First-principles data

Compound & Symmetry & Case & measured & Functional & Remark & Result \\
\hline
Pb5SSe4 & Immm & - & - & mBJ & doubtful & CBM effective mass 0.20 m_e \\
TiMoRu$_{6}$ & P$\bar{6}$m2, hexagonal & +0.8% biaxial strain in the (11-20) plane & - & PET-MAD-S 1.6 (machine-learned potential) & - & volume 14 Å^3/atom \\
WTi$_{2}$VSi$_{4}$ & Pmm2, orthorhombic & - & - & SevenNet-l3i5 (machine-learned potential) & doubtful: it relaxed to a cell whose proportions differ from the given one's by over 8% & Voigt–Reuss–Hill shear modulus 72.84 GPa; Young's modulus E in the Hill approximation 192.4 GPa; Poisson's ratio (Voigt–Reuss–Hill average) 0.321; isotropic aggregate V$_{P}$ 6.559 km/s; polycrystalline transverse sound velocity 3.367 km/s; θ$_{D}$ from elastic constants 462.5 K \\
SnSe & - & nanosheet & - & DFT-PBE & without LO-TO splitting & highest optical phonon frequency at Γ 193 cm⁻¹ \\
B3 AlP & - & -3% uniaxial strain along [110] & - & PET-OMat-S (machine-learned potential) & - & volume 21 Å^3/atom \\
normal spinel MgGa$_{2}$O$_{4}$ & - & +2% biaxial strain in the (001) plane & - & WC & - & computed lowest direct bandgap 2.812 eV \\
α-Sr$_{2}$CrO$_{4}$ & - & - & a = 3.819, c = 12.505 Å (powder XRD) & DFT-PBE & - & volumetric mass density 5.234 g/cc; average distance from each atom to its closest neighbor 2.105 Å; unit-cell parameter a 3.810 Å; unit cell dimension c 12.73 Å; mean distance d$_{avg}$ of the 6 nearest atoms from the Cr site 1.935 Å \\
VNbO$_{4}$ & I$\bar{4}$m2, tetragonal & - & - & PET-OMat-S (machine-learned potential) & - & ΔE relative to Cm -34.60 meV/atom \\
SiO2 & I41/amd & - & - & DFT-PBE & - & ΔE relative to P6222 229.9 meV/atom \\
W$_{2}$MoReSe$_{8}$ & P3m1, trigonal & - & - & DFT (LDA) & - & density of states within about 0.4 eV of the Fermi energy 0.249 states/eV per atom; highest spin magnetic moment among all atomic sites 0.005 μB \\
ZnAuAg$_{2}$ & Pmm2, orthorhombic & - & - & optB88-vdW & - & volume 17 Å^3/atom \\
Ga$_{6}$Al$_{2}$SbAs$_{7}$ & P3m1, trigonal & - & - & MACE-MPA-0 (machine-learned potential) & without LO-TO splitting & highest optical phonon frequency at Γ 330 cm⁻¹ \\
Ba$_{2}$CeZrO$_{6}$ & P4/mmm, tetragonal & - & - & DFT-PBEsol & - & volume 16 Å^3/atom \\
sulvanite Cu$_{3}$VS$_{4}$ & - & - & volume = 19.59 Å³/atom (diffraction) & DFT-PBE & - & volume 20 Å^3/atom \\
MoPtSe$_{4}$ & Cmmm, orthorhombic & - & - & vdW-DF & doubtful: it includes the strain energy of another functional's geometry & heat of formation -0.1 eV/atom \\
Ti$_{6}$InSb & P$\bar{6}$m2, hexagonal & at 7.5 GPa & - & DFT-PBE & - & volume 17 Å^3/atom \\